| compound | space group | case | method | cell volume per atom [Å^3/atom] | expt. |
|---|---|---|---|---|---|
| In3Cu5O4 | Cm | at 5 GPa | r2SCAN meta-GGA | 14.9 | - |
| trigonal selenium | - | - | PBE+D3(BJ) | 24.4 | volume 26.10 Å³/atom (diffraction) |
| SnZrSr2O6 | I4/m, #87 | +2.25% isotropic strain within the (001) plane | rigid-ion Morse (force field) | 14.2 | - |
| Li2SbNbO6 | R-3 | - | DFT (PBE) | 10.8 | - |
| AlBP2 | P3m1, #156 | - | PET-OMat-S+D3(BJ) (machine-learned potential) | 15.6 | - |
| AlCuAgNi | F-43m, #216 | - | DFT (PBE) | 13.6 | - |
| 2H delafossite silver aluminum oxide | - | +1.5% isotropic strain within the (0001) plane | PBE+D3(BJ) | 11.5 | unstrained AgAlO2 (P63/mmc): volume 11.09 Å³/atom (diffraction) |
| In2CdSiO6 | P4/mmm, #123 | at 8 GPa | DFT (PBE) | 11.6 | - |
| SiGe | Fmmm | - | DFT (PBEsol) | 22.7 | - |
| tin | P6_3/mmc, #194 | - | GFN1-xTB (tight binding) | 34.5 | Sn (I41/amd): volume 27.05 Å³/atom (diffraction) |
| cubic barium fluoride | Fm-3m, #225 | - | SevenNet-0 (machine-learned potential) | 20.6 | volume 19.86 Å³/atom (diffraction) |
| defect chalcopyrite zinc thiogallate | - | - | PET-MAD-S 1.6 (machine-learned potential) | 21.0 | - |